Calculated properties

## orthorhombic K3AgGe4 (space group Pmmn, No. 59)
r2SCAN results
V/N: 30.6 Å³/atom

## rhombohedral Ta2SiTe2 (space group R3m, No. 160), wavelength: 633, thickness: 10
PBEsol results
minimum ħω_p over polarizations: 0.67 eV
intermediate principal plasma energy normalized to the largest: 1
R at 633 nm: 48 %
−ε1/ε2 at 633 nm: 0.00
CIE 1976 lightness (L*): 68
a* (+ red, − green): 9

## trigonal Cs12Sn2Sb6O (space group P-3m1, No. 164)
r2SCAN+rVV10 results
net spin moment: 0.00 μB/atom

## Al2SiCN2 (space group Imm2)
r2SCAN results
effective mass of electrons: 0.34 m_e

## orthorhombic Sr2PdO3 (space group Immm, No. 71)
r2SCAN results
V/N: 15.1 Å³/atom
experiment: volume 15.05 Å³/atom (diffraction)

## orthorhombic LaSiH (space group Cmcm, No. 63)
r2SCAN results
plasma energy ħω_p (r2SCAN): 2.64 eV
ρ(300 K) for 8 nm × 8 nm wire from r2SCAN: 51.5 uOhm cm
electrical resistivity due to phonon scattering at 77 K, calculated with Ziman's formula and the r2SCAN functional: 4.16 uOhm cm
r2SCAN phonon-limited TCR at 300 K: 0.421 % per K
electron transport lifetime τtr at 300 K (Drude model, r2SCAN): 20.4 fs
ρ_max/ρ_min over crystal directions in r2SCAN: 1.96

## rhombohedral RbCd(NO2)3 (space group R3, No. 146)
HSE06 results
calculated smallest valence-to-conduction band separation at the same k-point: 4.30 eV
volumetric mass density: 3.49 g/cm3

## Pt3HgIn2 (space group P6/mmm)
r2SCAN+rVV10 results
E_f: -0.41 eV per atom

## Zn2(SO4)S (space group P21)
HSE06 results
calculated electronic band gap: 4.91 eV

## cubic NaPb3S4 (space group Pm-3m, No. 221)
r2SCAN results
V/N: 24.6 Å³/atom

## rhombohedral Ba2NdSbO6 (space group R-3, No. 148)
r2SCAN results
remark: 4f moments left out
net spin moment: 0.00 μB/atom

## trigonal thallium hexafluorosilicate (space group P-3m1, No. 164)
r2SCAN+rVV10 results
net spin moment: 0.00 μB/atom

## B2 MgTl
r2SCAN+rVV10 results
intermediate principal plasma energy normalized to the largest: 1

## trigonal Hf2AlGe2 (space group P-3m1, No. 164)
r2SCAN results
V/N: 20.4 Å³/atom

## trigonal thorium tungstate (space group P-3m1, No. 164)
r2SCAN results
V/N: 16.8 Å³/atom

## tetragonal CaMgPd5 (space group I-4m2, No. 119)
r2SCAN results
volumetric mass density: 8.25 g/cm3
cohesive energy per atom: 3.99 eV per atom
density of states at the Fermi level: 0.352 per eV per atom

## rhombohedral Rb2CaHf3O8 (space group R-3m, No. 166)
r2SCAN results
remark: without LO-TO splitting
highest optical phonon frequency at Γ: 626 cm⁻¹

## hexagonal NaNbS2 (space group P63/mmc, No. 194)
r2SCAN, of the electrons alone results
index of refraction: 3.264

## orthorhombic zinc orthotitanate (space group I212121, No. 24)
r2SCAN results
V/N: 10.8 Å³/atom
experiment: Zn2TiO4 (P4322): volume 10.81 Å³/atom (diffraction)

## CdZn(SCN)4 (space group P1)
r2SCAN results
V/N: 23.6 Å³/atom

## RbIrPbH6 (space group F-43m)
G₀W₀@r2SCAN (with r2SCAN's spin-orbit coupling added) results
smallest direct bandgap in single-shot GW (G₀W₀) with spin–orbit effects: 3.28 eV
calculated energy difference between the lowest direct and fundamental quasiparticle gaps (G₀W₀ including spin–orbit coupling): 0.27 eV

## orthorhombic gallium(III) selenide
HSE06 results
E_f: -0.70 eV per atom
experiment: Ga2Se3 (phase not stated): formation enthalpy -405.85 kJ/mol (298 K)

## monoclinic RbKWO4 (space group C2/m, No. 12)
PBEsol results
volumetric mass density: 4.61 g/cm3

## trigonal AcSiBr (space group P-3m1, No. 164), wavelength: 633, thickness: 10
PBE, for the best-conducting or the mean polarisation results
lowest plasmon energy (best-conducting or mean polarization): 10.68 eV

## tetragonal CaBeSiO4 (space group I-4, No. 82)
QSGW with the vertex results
Eg (QSGW with vertex corrections): 9.44 eV
smallest direct gap in vertex-corrected quasiparticle self-consistent GW: 9.63 eV

## SrGa2SiS6 (space group P1)
r2SCAN+rVV10 results
V/N: 22.1 Å³/atom

## SnIrSe (space group P21/c)
HSE06 results
calculated electronic band gap: 0.92 eV

## tetragonal NaGaTe2 (space group I4/mcm, No. 140)
r2SCAN+rVV10 results
min. optical phonon freq.: 65 cm⁻¹
highest zone-centre phonon wavenumber with the longitudinal-optical (LO) correction: 233 cm⁻¹
vibrational frequency of sodium moving in phase with its own copies: 101 cm⁻¹

## cubic Cs6Na2Pb (space group Fm-3m, No. 225)
r2SCAN+rVV10 results
V/N: 81.7 Å³/atom

## RaCaSb (space group I4/mmm)
PBEsol results
net spin moment: 0.00 μB/atom

## trigonal Hg3AsBr3 (space group P-3m1, No. 164)
HSE06+D3 results
net spin moment: 0.00 μB/atom

## orthorhombic ordered Sn0.5Ge0.5O2 (space group Cmmm, No. 65)
a calculation of effective masses (r2SCAN on HSE06's structure, without spin-orbit coupling) results
average hole effective mass: 1.50 m_e
m*_DOS,e: 0.23 m_e
lightest principal electron mass: 0.21 m_e
electron effective mass in the heaviest direction: 0.27 m_e
energy separation to the next conduction band at the CBM: 4.69 eV
m*_DOS,h: 1.45 m_e